| formula | space group | case | experiment | method | remark | result |
|---|---|---|---|---|---|---|
| BaSrTi2O6 | Cm | +1% biaxial strain in the (001) plane | - | DFT (PBEsol) | - | maximum first-shell Sr–neighbour separation r_max 2.991 angstrom; ε_zz (z normal to the (001) plane) -0.974 % |
| YAlGa2N4 | I-4 | +1.6% uniaxial strain along [001] | - | r2SCAN meta-GGA | - | conduction-band effective mass 0.27 m_0 |
| cubic GaLa2BO6 | Fm-3m | - | - | DFT-LDA | - | ΔH_f -2.9 eV per atom |
| wurtzite AlN | P63mc | - | band gap = 6.2 eV (wurtzite, 300 K, direct) | B3LYP | - | theoretical band gap E_g 6.1 eV |
| orthorhombic NbZrHf2O8 | Pmm2 | +2.4% biaxial strain in the (010) plane, other dimensions held | - | DFT (PBE) | - | strain energy 13.34 meV/atom; mean biaxial stress (tension positive) 7.302 GPa |
| monoclinic AlGa2GdO6 | Cm | - | - | DFT (PBE) | - | mass density 5.755 g/cm^3; average nearest-neighbour interatomic distance 1.918 angstrom; cell length a 12.60 angstrom; lattice constant b 3.221 angstrom; length of lattice vector c 6.084 angstrom; cell angle beta (conventional cell) 101.2 ° |
| trigonal MnCdSSe | P3m1 | spins alternating (10-10) planes | - | vdW-DF-C09 | - | max. atomic spin moment m_s 4.346 μ_B |
| M'-TaYO4 | - | at 2.5 GPa | - | DFT (PBE) | - | maximum first-shell Y–neighbour separation r_max 2.534 angstrom; relative volume variation -1.878 % |
| tetragonal ordered W0.75Mo0.25Ge0.75Si1.25 | P4mm | +2.4% biaxial strain in the (001) plane | - | DFT (PBEsol) | - | ε_zz (z normal to the (001) plane) -0.925 % |
| orthorhombic In3P2As | Imm2 | - | - | DFT-LDA | - | volume per atom 25 Å³/atom |
| monoclinic GaAgSeTe | Cc | -1.2% biaxial strain in the (001) plane | - | DFT (PBEsol) | - | volume per atom 27 Å³/atom |
| InAlAsSb | P3m1 | - | - | PET-OMat-S (machine-learned potential) | - | elastic stiffness coefficient c44 21.77 GPa; Voigt-Reuss-Hill Poisson ratio ν_VRH 0.274; Vickers hardness (empirical model) 3.910 GPa; polycrystalline longitudinal sound velocity 4.201 km s⁻¹; aggregate shear-wave velocity V_S 2.345 km s⁻¹; Debye temperature from elastic wave velocities 250.6 K |
| orthorhombic Mn3VO8 | Pmmm | +1.5% biaxial strain in the (010) plane | - | MACE-MPA-0 (machine-learned potential) | - | volume per atom 10 Å³/atom |
| monoclinic Pt2NbTe6 | C2/m | - | - | optB88-vdW | doubtful: it includes the strain energy of another functional's geometry | ΔH_f -0.2 eV per atom |
| monoclinic WHfO5 | Pm | - | - | DFT (PBEsol) | - | shortest center-to-vertex distance in the O coordination polyhedron 1.792 angstrom; maximum first-shell O–neighbour separation r_max 2.139 angstrom |
| orthorhombic Al4Cu | Ccce | at 2.5 GPa | - | DFT (PBE) | - | average DOS within approximately ±0.2 eV of the Fermi level 0.321 states/eV per atom |
| monoclinic ordered In0.625Al0.375N | C2/m | +1% biaxial strain in the (010) plane | - | DFT (PBEsol) | - | theoretical E_g^dir 1.114 eV |
| Na | Im-3m | - | density = 970 kg/m³, or 0.97 g/cm³ (at STP), a = 4.291 Å (bcc, 293 K) | DFT (PBEsol) | - | mass density 1.050 g/cm^3; average nearest-neighbour interatomic distance 3.615 angstrom; cell length a 4.174 angstrom; average distance from the Na site to its 8 nearest neighbors 3.615 angstrom |
| tetragonal MgCaTe2Se8 | I-4 | at 8 GPa | - | DFT (PBEsol) | - | cell length a 6.115 angstrom; length of lattice vector c 14.65 angstrom; mass density 5.769 g/cm^3; average nearest-neighbour interatomic distance 2.623 angstrom; shortest center-to-vertex distance in the Se coordination polyhedron 2.598 angstrom; maximum first-shell Se–neighbour separation r_max 3.219 angstrom |
| YAgMg | P-62m | - | - | r2SCAN meta-GGA | - | elastic stiffness coefficient c33 74.57 GPa; elastic stiffness coefficient c44 20.20 GPa; Voigt-Reuss-Hill Poisson ratio ν_VRH 0.357; polycrystalline longitudinal sound velocity 3.812 km s⁻¹; aggregate shear-wave velocity V_S 1.800 km s⁻¹; Debye temperature from elastic wave velocities 210.6 K |
| zinc blende ZnS | F-43m | -1.5% biaxial strain in the (001) plane | ZnS (sphalerite, F-43m): band gap = 3.8 eV (p-type) | HSE06@PBE | - | theoretical E_g^dir 3.201 eV |
| β-SnS | - | - | SnS (orthorhombic distorted rocksalt): band gap = 1.1 eV | PBE0@PBE | - | theoretical band gap E_g 1.2 eV |
| Zr2Nb2WRe | C2/m | - | - | SevenNet-l3i5 (machine-learned potential) | - | ΔH_f -0.2 eV per atom |
| monoclinic Sn3Co5Hf18Si | Pm | - | - | DFT (PBE) | - | cell length a 7.827 angstrom; lattice constant b 3.364 angstrom; length of lattice vector c 20.51 angstrom; cell angle beta (conventional cell) 100.6 ° |
| alpha-Sn | Fd-3m | - | volume = 34.19 Å³/atom (diffraction) | GFN1-xTB (tight binding) | - | volume per atom 34 Å³/atom |
| Ni3Fe5 | Cmm2 | at 12 GPa | Fe0.625Ni0.375 (alloy) at ambient pressure: saturation moment per atom = 1.914 μB (2 K, mean moment, mainly fcc) | DFT-LDA | - | magnetic moment 1.4 μ_B/atom |
| monoclinic PtRuNa4Sb4 | C2/m | +0.75% uniaxial strain along [010] | - | DFT (PBE) | - | average DOS within approximately ±0.2 eV of the Fermi level 0.403 states/eV per atom; strain energy 0.148 meV/atom; uniaxial stress (+ tensile, − compressive) 0.372 GPa |
| orthorhombic TaBiCa2O6 | Pmm2 | - | - | r2SCAN meta-GGA | - | lowest optical phonon frequency at Γ (imaginary shown as negative) -149.8 cm-1 |
| Ga4In2Se3S3 | - | 2D form | - | DFT (PBE) | - | conduction-band effective mass 0.21 m_0 |
| monoclinic ordered Ge0.5Si2.5N4 | Pm | -1% uniaxial strain along [010] | - | r2SCAN meta-GGA | - | maximum first-shell N–neighbour separation r_max 1.829 angstrom; average Poisson strain 0.172 % |
| monoclinic Al3B5As8 | Cm | -1% biaxial strain in the (010) plane | - | r2SCAN meta-GGA | - | maximum first-shell Al–neighbour separation r_max 2.456 angstrom; ε_zz (z normal to the (010) plane) 0.444 % |
| trigonal Al6Cu2AgCo | P3m1 | -1.6% uniaxial strain along [0001] | - | SevenNet-l3i5 (machine-learned potential) | - | volume per atom 15 Å³/atom |